Computed values

At the DFT-PBE level, monoclinic ScLuGe2O7 (space group C2, No. 5) shows an average distance between Ge and its 4 nearest neighbours of 1.772 Å.
At the DFT-PBE level, the cubic Al12W (001) surface (space group Im-3, No. 204) (11.4 Å thick) (remark: doubtful) shows a DOS near E_F (about ±0.2 eV) of 0.436 states/eV per atom.
At the DFT-PBEsol level, sulvanite-type TaCu3S4 (space group P-43m, No. 215) shows a static ε_r of 6.7.
At the DFT (LDA) level, low quartz (SiO2) shows a computed band gap of 6.15 eV. Measurements on SiO2 (P3221) find a band gap of 9.0 eV (quartz, approximate).
At the DFT-PBE level, the hexagonal WN2 (11-20) surface (space group P63/mmc, No. 194) (7.3 Å thick) shows an electron work function of 3.87 eV.
At the DFT-PBE level, the hexagonal MnB2 (11-20) surface (space group P6/mmm, No. 191) (4.5 Å thick) (remark: not the ground state) shows an average distance from each atom to its closest neighbor of 1.877 Å, a slab thickness d between the centres of the outermost atoms of 3.057 Å and a minimum nearest-neighbour distance of 1.685 Å.
At the PBE+D3(BJ) level, a freestanding sheet of rhombohedral ZnCuAsBr (space group R3m, No. 160) (4-layer) (remark: doubtful) shows an energy of cleavage of 0.35 J m⁻².
According to DFT-PBEsol, F substituting for O (site 1 of 2) in GaAlO3 (space group R32) (1 in 24) has a lattice parameter a of 4.935 Å, a unit-cell parameter c of 13.30 Å, a ⟨d_NN⟩ (dopant site, 4-fold coordination) of 2.092 Å and a change in cell volume per atom of 2.212 %.
At the DFT-r2SCAN level, monoclinic Ge3Si (space group C2/m, No. 12) shows a lattice parameter a of 13.15 Å, a b-axis length of 3.970 Å and a unit-cell parameter c of 6.864 Å.
At the DFT-PBEsol level, orthorhombic LiGeNO (space group Pca21, No. 29) shows a density of 4.174 g/cc, an average distance from each atom to its closest neighbor of 1.812 Å, a lattice parameter a of 5.405 Å, a b-axis length of 6.467 Å, a unit-cell parameter c of 4.989 Å and an average distance between Ge and its 4 nearest neighbours of 1.836 Å.
According to DFT-PBE, the monoclinic Fe6Mn (100) surface (space group C2/m, No. 12) (10.1 Å thick) (remark: doubtful) has a DOS near E_F (about ±0.2 eV) of 1.291 states/eV per atom, a spin polarisation near the Fermi level of -13.71 % and a largest atomic spin magnetic moment of 2.538 Bohr magnetons.
At the PBE+D3 level, cubic CaF2 shows a cell volume per atom of 13.9 A^3/atom. When it is measured, the volume is 13.59 Å³/atom (diffraction).
At the DFT-PBEsol level, tetragonal Ga3Zr (space group I4/mmm, No. 139) shows a lattice parameter a of 3.867 Å and a unit-cell parameter c of 9.045 Å. When Ga3Zr (I4/mmm) is measured, a = 3.971, c = 8.729 Å (diffraction).
According to DFT-PBEsol, a C_N center in rhombohedral Al3NO3 (space group R-3m, No. 166) (substituted fraction x = 1/4) has a net spin magnetization integrated over the cell of 1 Bohr magnetons and a largest atomic spin magnetic moment of 0.409 Bohr magnetons.
According to DFT-HSE06, the trigonal SnSi3 (11-20) surface (space group P3m1, No. 156) (H-terminated 4.1 Å slab) has an EA of 2.53 eV.
At the HSE06@PBE level, a freestanding sheet of rhombohedral CdZn3Cl8 (space group R-3m, No. 166) (2-layer) shows a valence band maximum below the vacuum level of 8.74 eV.
According to DFT (LDA), the orthorhombic SnGe (100) surface (space group Fmmm, No. 69) (5.5 Å thick) (remark: doubtful) has a DOS near E_F (about ±0.2 eV) of 0.469 states/eV per atom.
At the MACE-MPA-0 (machine-learned potential) level, a Va_W^{0} center in tetragonal WSi2 (supercell size: 27 atoms, chemical potential limit: Si-rich) shows a defect formation energy of 1.89 eV.
At the MACE-MPA-0+D3(BJ) (machine-learned potential) level, SnZnTe2 (space group R3m) (remark: without LO-TO splitting) shows an ω_max(Γ) of 190 cm-1.
According to DFT-PBEsol, a neutral C-on-Si antisite (site 2 of 4) in CSi4 (space group C2/m) (30-atom cell, Si-rich) has a defect formation energy of -0.98 eV.
At the RPBE level, the (010) surface of β-PtI2 (space group P21/c) (8.5 Å film) shows a valence band maximum below the vacuum level of 5.38 eV.
According to DFT (LDA), the 2H-SiGe (10-10) surface (H-terminated 6.8 Å slab) has a valence band maximum below the vacuum level of 4.62 eV.
At the SCAN level, rhombohedral ZrSiC2 (space group R3m, No. 160) (remark: doubtful: it includes the strain energy of another functional's geometry) shows a ΔH_f of -0.08 eV per atom.
At the DFT-r2SCAN level, a Hg_Al center in rhombohedral AlInS3 (space group R32, No. 155) (substituted fraction x = 1/6) (remark: doubtful: it includes the strain energy of another functional's geometry) shows an energy of substitution of 3.88 eV.
At the DFT-r2SCAN level, orthorhombic SnHfO4 (space group Cmmm, No. 65) shows a cell volume per atom of 12.3 A^3/atom.
At the DFT-PBEsol level, the wurtzite CdTe (11-20) surface (4.6 Å thick) shows a valence band maximum below the vacuum level of 5.56 eV. Experiment gives CdTe (F-43m) an ionisation energy of 5.7 eV.
At the DFT-PBE level, an Au_Cd center in orthorhombic HgCdSTe (space group Pmm2, No. 25) (biaxial ε_∥ = +2% on (001) ≡ {001}_tet, 12.5% Au) (remark: doubtful: the moment doesn't fit the electron count, so bands are partly filled on this k-mesh) shows a net spin magnetization integrated over the cell of 0.700 Bohr magnetons and a largest atomic spin magnetic moment of 0.093 Bohr magnetons.
According to MACE-MPA-0+D3(BJ) (machine-learned potential), ZnGeN2 (space group R3m) has a wavenumber of the lowest-lying optical phonon at the Brillouin zone centre (negative if imaginary) of 113.0 cm-1.
According to DFT-PBEsol, hexagonal InS (space group P63/mmc, No. 194) has an electron effective mass of 0.13 m_e. Experimentally, InS (orthorhombic, Pnnm) has an electron mass of 0.4 m_e.
According to DFT-PBEsol, monoclinic MoTiNb2S8 (space group Pm, No. 6) has a DOS near E_F (about ±0.4 eV) of 0.572 states/eV per atom.
At the DFT-HSE06 level, a Va_C^{0} center in trigonal PdK2C2 (space group P-3m1, No. 164) (supercell size: 30 atoms) (remark: doubtful) shows a computed largest gap near E_F of 1.399 eV. Experimentally, PdK2C2 (P-3m1) has an optical gap of 2.55 eV (at the absorption edge's inflection point, at an unstated temperature, by diffuse reflectance, on a powder).
At the DFT (LDA) level, a Va_Ge^{0} center in monoclinic Ti2SiGe (space group P2/m, No. 10) (24-atom cell, chemical potentials of the pure elements) (remark: doubtful: it includes the strain energy of another functional's geometry) shows a defect formation energy of 2.22 eV.